First-principles data

compound  symmetry  system  functional  volume [Å^3/atom]  expt.
intermetallic TaTiAu<sub>8</sub>  Cmmm  -  HISS  17.3  -
In<sub>3</sub>Ga<sub>2</sub>P<sub>2</sub>Sb<sub>3</sub>  C2  -1.6% biaxial strain in the (010) plane  MACE-MPA-0 (machine-learned potential)  28.9  -
Sb<sub>2</sub>SeTe<sub>2</sub>  C2/m  -  rVV10  32.2  Sb2SeTe2 (R-3m): volume 30.32 Å³/atom (302 K, diffraction)
BSi<sub>2</sub>P  I-42d  at 8 GPa  r²SCAN  14.4  -
A15 vanadium-gallium  Pm-3n  -  rVV10  13.8  -
potassium silver carbide (KAgC<sub>2</sub>)  P4/mmm  -0.75% biaxial strain in the (110) plane  HSE  24.4  -
In<sub>2</sub>Al<sub>3</sub>As<sub>2</sub>Sb<sub>3</sub>  R3m  -1.5% biaxial strain in the (0001) plane  SevenNet-0 (machine-learned potential)  29.5  -
LuAu2Si2  I4/mmm  -  GGA-PBEsol  17.7  -
As<sub>4</sub>Se<sub>3</sub> (tetraarsenic triselenide)  R-3m  at 6 GPa  HSE06+D3(BJ)  19.4  -
barium iridium cobalt boride (BaIrCoB<sub>2</sub>)  I-4m2  -  r2SCAN+rVV10  16.3  -
Co<sub>2</sub>PtNiAlSi  I2<sub>1</sub>2<sub>1</sub>2<sub>1</sub>  -1% biaxial strain in the (100) plane  GGA-PBEsol  13.1  -
ZnSeF  C2  +1.6% biaxial strain in the (001) plane  r²SCAN  21.5  -
intermetallic Ca<sub>2</sub>Cu<sub>2</sub>Ga  C2/m  -  HSE  21.3  -
GaSc3N3As  P3m1  -  HSE12s  16.0  -
rubidium silver telluride (RbAgTe)  P-6m2  -  DFT-LDA  31.8  -
Al<sub>4</sub>NP<sub>2</sub>Bi  P-4m2  -  GGA-PBEsol  19.4  -
CsPb2F5  I4/mmm  +1.6% uniaxial strain along [100]  WC  19.1  -
FrCs3At4  Im-3m  -  GGA-PBEsol  49.6  -
zirconium nitride (Zr<sub>2</sub>N)  Pnnm  -  LAK  16.7  -
cesium calcium cadmium telluride (Cs<sub>2</sub>CaCd<sub>2</sub>Te<sub>4</sub>)  C2/m  -  WC  36.9  -
CoZrF6  R-3  at 3 GPa  HSE  13.5  CoZrF6 (Fm-3m) at ambient pressure: volume 15.93 Å³/atom (diffraction)
intermetallic RhCu<sub>2</sub>Al<sub>4</sub>  I4/mmm  -  MS1  14.5  -
intermetallic Lu<sub>5</sub>Co<sub>4</sub>Cu  P4/mmm  -  r²SCAN  17.9  -
GeSi<sub>4</sub>C<sub>5</sub>  I-4m2  -  PET-OMAD-S (machine-learned potential)  10.6  -